* MgCu2 (I4/mmm), +3% uniaxial strain along [100], other dimensions held: GGA-PBE ⟨dNN⟩ 2.620 Å, shortest Cu–X distance (X in the first shell) 2.550 Å
* MgZn2In2O6 (No. 160), +2.4% biaxial strain in the (0001) plane: GGA-PBE (remark: doubtful) direction-averaged hole mass mh (harmonic mean) 3.040 m_e
* SrCu2O3 (Cmmm), -3% biaxial strain in the (001) plane: GGA-PBE longest center-to-vertex distance in the Cu coordination polyhedron 1.931 Å
* FeCo3 (No. 25), -3% biaxial strain in the (010) plane: optB86b-vdW density of states within about 0.2 eV of the Fermi energy 1.212 states/eV per atom, average Fermi velocity 2.202 10⁵ m/s, spin polarization around the Fermi energy -49.26 %, largest single-site spin moment (m_max) 2.305 μB
* Zr2TaNb2N5 (No. 160): r²SCAN density of states within about 0.2 eV of the Fermi energy 0.389 states/eV per atom
* half-Heusler ThNiSn: SCAN direction-averaged hole mass mh (harmonic mean) 0.344 m_e
* MgCdIn4O8 (No. 216), -3% uniaxial strain along [110]: GGA-PBEsol me* 0.20 m_e
* Nb2CGe MAX phase: GGA-PBEsol ΔEf -0.6 eV per atom
* alpha-quartz GeO2 (P3221), +1.5% uniaxial strain along [1-100], other dimensions held: GGA-PBEsol strain energy per atom 0.251 meV atom⁻¹, stress along the uniaxial loading direction (positive for tension) 0.815 GPa
* MoSeS (No. 187), +0.75% biaxial strain in the (0001) plane: GFN1-xTB (tight binding) (remark: doubtful: it relaxed to a cell whose proportions differ from the given one's by over 8%) direction-averaged hole mass mh (harmonic mean) 1.161 m_e, strain energy per atom 1.128 meV atom⁻¹, mean in-plane stress (negative in compression) 1.242 GPa
* BAl2P2As (Imm2): GGA-PBEsol lowest ω_opt(Γ) (< 0 if imaginary) 133.5 cm-1, mean clamped-ion dielectric constant 9.976, long-wavelength index of refraction (isotropic average) 3.158
* NbP (No. 109), -3% biaxial strain in the (001) plane, other dimensions held: GGA-PBEsol calculated band gap Eg 0.0 eV [experiment: unstrained NbP (I41md): band gap 0 eV (a metal, no gap)]
* Li4TiCO6 (No. 5), -2% biaxial strain in the (001) plane: r²SCAN strain energy per atom 3.356 meV atom⁻¹, mean in-plane stress (negative in compression) -2.724 GPa
* tetragonal WSi2, -1.2% uniaxial strain along [001]: GGA-PBE lattice parameter a 3.234 Å, lattice parameter c 7.769 Å, density 9.807 g/cm^3, ⟨dNN⟩ 2.582 Å, shortest W–X distance (X in the first shell) 2.597 Å, longest center-to-vertex distance in the W coordination polyhedron 2.625 Å [experiment: unstrained WSi2 (MoSi2 type (C11b), I4/mmm): density 9.75 g/cm³ (X-ray density); unstrained WSi2 (MoSi2 type, I4/mmm): a = 3.212, c = 7.835 Å]
* La2O3 (No. 191), started as P321: HSE06@PBE calculated band gap Eg 2.9 eV [experiment: La2O3 (P-3m1): band gap 6.0 eV (indirect, approximate)]
* ThFe4Al8 (No. 139), +1.5% uniaxial strain along [110], other dimensions held: GGA-PBEsol density of states within about 0.4 eV of the Fermi energy 0.585 states/eV per atom, spin polarization around the Fermi energy -29.20 %, largest single-site spin moment (m_max) 1.424 μB, strain energy per atom 2.584 meV atom⁻¹, stress along the uniaxial loading direction (positive for tension) 3.668 GPa [experiment: unstrained ThFe4Al8 (I4/mmm): ordered moment 1 μB (powder, for Fe, 1.5 K, neutron diffraction)]
* KY2CuS4 (Cmcm), +1% biaxial strain in the (001) plane: GGA-PBE (remark: doubtful: the differences between the cells may be largely numerical noise or rounding) direction-averaged hole mass mh (harmonic mean) 0.657 m_e
* cubic SrZrO3 (Pm-3m): r²SCAN ΔEf -3.5 eV per atom [experiment: SrZrO3 (Pnma): formation enthalpy -3.6634 eV/atom (298 K)]
* ZnSO4 (F-43m), at 4.5 GPa: GGA-PBE me* 0.53 m_e
* ScZnTlC2 (P-4m2), at 20 GPa: LDA atomic volume 13 Å³ per atom
* WPdSi (Pnma): GGA-PBE atomic volume 15 Å³ per atom
* Sr2AlTaO6 (C2/m), +1.5% uniaxial strain along [010]: HSEsol calculated band gap Eg 5.0 eV
* Ca2SnPbO6 (No. 225): WC (remark: doubtful: the gap is so narrow that the bands may be inverted) direction-averaged hole mass mh (harmonic mean) 1.051 m_e
* Ba3ZrTi2O9 (No. 25): GGA-PBEsol (remark: doubtful) direction-averaged hole mass mh (harmonic mean) 1.278 m_e
* MoVS3Te, freestanding sheet, +2.4% biaxial strain in its plane: PET-OMat-S (machine-learned potential) strain energy per atom 13.28 meV atom⁻¹, average in-plane stress (tensile positive) 2.763 N/m
* Cd2Sn2C3 (No. 160): SevenNet-l3i5 (machine-learned potential) lowest ω_opt(Γ) (< 0 if imaginary) 34.60 cm-1
* sperrylite (PtAs2): HSE calculated minimum direct band gap 1.495 eV
* TaW3N4 (No. 164): r²SCAN (remark: doubtful: it includes the strain energy of another functional's geometry) ΔEf -0.5 eV per atom
* ordered In0.5Ga0.5N (No. 31), -2% biaxial strain in the (001) plane: PET-OMat-S (machine-learned potential) atomic volume 13 Å³ per atom
* Sn3PbSe2Te2 (No. 139), +3% biaxial strain in the (001) plane: LDA strain energy per atom 21.40 meV atom⁻¹, mean in-plane stress (negative in compression) 3.850 GPa
* CrTi3ZrN5 (No. 107), -2.4% biaxial strain in the (001) plane: PET-OMat-S (machine-learned potential) atomic volume 10 Å³ per atom
* In2GaAl2N5 (No. 160), +1.2% biaxial strain in the (0001) plane: GGA-PBEsol lattice parameter a 3.316 Å, lattice parameter c 40.35 Å, density 5.488 g/cm^3, ⟨dNN⟩ 1.951 Å, shortest Al–X distance (X in the first shell) 1.865 Å, longest center-to-vertex distance in the Al coordination polyhedron 1.990 Å